Computed values

compound  space group  experiment  method  atomic volume [A^3/atom]
ZrGeS3Se  Cmc2_1  -  LDA  21
CsSbS2  R-3m  CsSbS2 (P21/c): volume = 32.64 Å³/atom (diffraction)  LDA  27